In experiments on CuGeO3 (Pmma), a = 4.796, b = 8.466, c = 2.94 Å (orthorhombic, paramagnetic undimerized, 295 K, Pbmm setting, X-ray and neutron powder diffraction, on the paper's own axes). We ran HSE06+D3 on orthorhombic CuGeO$_3$ and found that its lattice parameter a is 8.363 Å, its lattice constant b is 2.937 Å and its c-axis lattice parameter is 4.795 Å. We ran PBE0 on BaZnP$_2$O$_7$ [P$\bar{1}$] and found that its lattice parameter a is 5.325 Å, its lattice constant b is 7.493 Å, its c-axis lattice parameter is 7.599 Å, its angle between the b and c axes is 102.76 deg, its unit cell parameter beta is 93.00 deg and its interaxial angle gamma is 94.16 deg. Experiment gives Pt5Se4 (P21/c) a = 6.577, b = 4.61, c = 11.122 Å (X-ray diffraction, on the paper's own axes). When Pt$_5$Se$_4$ [P2$_1$/c] is calculated with LAK, the lattice parameter a is 6.727 Å, the lattice constant b is 4.737 Å, the c-axis lattice parameter is 11.443 Å and the unit cell parameter beta is 101.86 deg. Experiment gives CrB2 (P6/mmm) a = 2.969 Å (hexagonal). When AlB2-type CrB$_2$ is calculated with r2SCAN+D4, the lattice parameter a is 2.955 Å and the c-axis lattice parameter is 3.062 Å. In experiments on Cs2CdGe3Se8 (P212121), a = 7.705, b = 12.682, c = 17.821 Å (293 K, diffraction, on the paper's own axes). We ran DFT-PBE on Cs$_2$CdGe$_3$Se$_8$ [P2$_1$2$_1$2$_1$] and found that its lattice parameter a is 7.898 Å and its lattice constant b is 13.832 Å. In the lab, Ba3Tb2P4S16 (Pbcn) shows a = 19.113, b = 10.261, c = 12.616 Å (293 K, diffraction, on the paper's own axes). We ran B3LYP on Ba$_3$Tb$_2$P$_4$S$_{16}$ [Pbcn] and found that its lattice parameter a is 19.793 Å, its lattice constant b is 10.600 Å and its c-axis lattice parameter is 13.009 Å. When CsSbSe$_2$ [P2$_1$/c] is calculated with BEEF-vdW, the lattice parameter a is 8.195 Å, the lattice constant b is 10.416 Å, the c-axis lattice parameter is 7.601 Å and the unit cell parameter beta is 101.86 deg. Experiment gives K2Si4O9 (P63/m) a = 6.612, c = 9.51 Å (high-pressure phase K2SiSi3O9). We ran revPBE+D3 on wadeite-type K$_2$Si$_4$O$_9$ and found that its lattice parameter a is 6.634 Å and its c-axis lattice parameter is 9.596 Å. Measurements on TiN (Fm-3m) find a = 4.239 Å (cubic). When TiN is calculated with LAK, the lattice parameter a is 4.263 Å. Experiment gives MgS (Fm-3m) a = 5.21 Å (powder, X-ray diffraction). We ran HSE06+D3 on rock-salt MgS and found that its lattice parameter a is 5.114 Å. We ran B3LYP on AgVO$_2$(IO$_3$)$_2$ [Pccn] (remark: it relaxed far from the starting structure) and found that its lattice parameter a is 10.803 Å, its lattice constant b is 19.346 Å and its c-axis lattice parameter is 14.336 Å. In experiments on Cu3NbS4 (P-43m), a = 5.5 Å (294 K, diffraction). When sulvanite-type Cu$_3$NbS$_4$ is calculated with revPBE, the lattice parameter a is 5.615 Å. We ran revPBE+D3 on KSi$_2$P$_3$ [C2/c] and found that its lattice parameter a is 10.006 Å, its lattice constant b is 10.005 Å, its c-axis lattice parameter is 20.912 Å and its unit cell parameter beta is 96.89 deg. When CoSb2O6 (P42/mnm) is measured, a = 4.64, c = 9.25 Å (trirutile). We ran AM05 on trirutile CoSb$_2$O$_6$ and found that its lattice parameter a is 4.674 Å and its c-axis lattice parameter is 9.377 Å. Measurements on TiCl2 (P-3m1) find a = 3.561, c = 5.875 Å. When CdI2-type TiCl$_2$ is calculated with optB86b-vdW, the lattice parameter a is 3.310 Å and the c-axis lattice parameter is 6.203 Å. In experiments on NiAl (Pm-3m), a = 2.881 Å (B2). We ran r2SCAN-L on CsCl-type NiAl and found that its lattice parameter a is 2.870 Å. In experiments on BiCu3S3 (P212121), a = 6.706 Å (300 K, powder XRD, on the paper's own axes). We ran DFT-HSE06 on wittichenite (BiCu$_3$S$_3$) and found that its lattice parameter a is 6.786 Å, its lattice constant b is 7.940 Å and its c-axis lattice parameter is 10.371 Å. In the lab, AuSn4 (Ccce) shows a = 6.547, b = 11.757, c = 6.496 Å (X-ray diffraction, on the paper's own axes). We ran DFT (LDA) on eta-AuSn$_4$ [Ccce] and found that its lattice parameter a is 6.458 Å, its lattice constant b is 11.678 Å and its c-axis lattice parameter is 6.421 Å. When Sr2Co2O5 (Ima2) is measured, a = 15.778, b = 5.574, c = 5.47 Å (diffraction, on the paper's own axes). When brownmillerite-type Sr$_2$Co$_2$O$_5$ [Ima2] is calculated with PBE+D3, the lattice parameter a is 16.201 Å, the lattice constant b is 5.403 Å and the c-axis lattice parameter is 5.331 Å. When LaPd2As2 [I4/mmm] is calculated with optB86b-vdW, the lattice parameter a is 4.321 Å and the c-axis lattice parameter is 10.404 Å. Measurements on ThRh3 (Pm-3m) find a = 4.11 Å (AuCu3 type, polycrystal, 298 K, about 2% off stoichiometry, Rh-poor, X-ray powder diffraction). When L12 ThRh$_3$ is calculated with vdW-DF2, the lattice parameter a is 4.269 Å. In experiments on BaGe2 (I41/amd), a = 4.769, c = 14.737 Å. When ThSi2-type BaGe$_2$ is calculated with rev-vdW-DF2, the lattice parameter a is 4.764 Å and the c-axis lattice parameter is 14.791 Å. Experimentally, LaRu2 (Fd-3m) has a = 7.702 Å (cubic Laves phase, MgCu2 type). When C15 LaRu$_2$ is calculated with DFT-PBE, the lattice parameter a is 7.712 Å. Experiment gives CeIn3 (Pm-3m) a = 4.691 Å (AuCu3 type). When CeIn$_3$ [Pm$\bar{3}$m] is calculated with DFT-r2SCAN, the lattice parameter a is 4.697 Å. Measurements on AgF (Fm-3m) find a = 4.92 Å (rocksalt, 298 K). When rock-salt AgF [Fm-3m] is calculated with DFT-r2SCAN, the lattice parameter a is 4.921 Å. We ran optB86b-vdW on Tl$_4$Nb$_2$S$_{11}$ [P$\bar{1}$] and found that its lattice parameter a is 7.763 Å, its lattice constant b is 8.840 Å, its c-axis lattice parameter is 13.243 Å, its angle between the b and c axes is 72.80 deg, its unit cell parameter beta is 88.72 deg and its interaxial angle gamma is 85.95 deg. In the lab, Er3Al5O12 (Ia-3d) shows a = 11.993 Å (293 K, diffraction). When Er$_3$Al$_5$O$_{12}$ garnet is calculated with DFT-r2SCAN, the lattice parameter a is 11.932 Å. In experiments on MgCu2 (Fd-3m), a = 7.04 Å (Cu2Mg type (C15)). We ran BLYP on MgCu2 [Fd-3m] and found that its lattice parameter a is 7.132 Å. In the lab, YbP (Fm-3m) shows a = 5.551 Å (diffraction). When YbP [Fm-3m] is calculated with RPBE, the lattice parameter a is 5.686 Å. As measured, MgBr2 (P-3m1) has a = 3.822, c = 6.269 Å (hexagonal). When MgBr$_2$ [P$\bar{3}$m1] is calculated with PBE+D3, the lattice parameter a is 3.820 Å and the c-axis lattice parameter is 6.279 Å. Experimentally, PtTe (R-3m) has a = 3.963, c = 19.983 Å (ZrCl type, monoclinic structure described in idealised rhombohedral symmetry, hexagonal axes). When PtTe [R-3m] is calculated with HSEsol, the lattice parameter a is 3.946 Å and the c-axis lattice parameter is 19.745 Å. Experimentally, TiB (Pnma) has a = 6.14, c = 4.57 Å (polycrystal, Debye-Scherrer X-ray powder diffraction, on the paper's own axes). We ran AM05 on TiB [Pnma] and found that its lattice parameter a is 6.051 Å, its lattice constant b is 3.033 Å and its c-axis lattice parameter is 4.522 Å.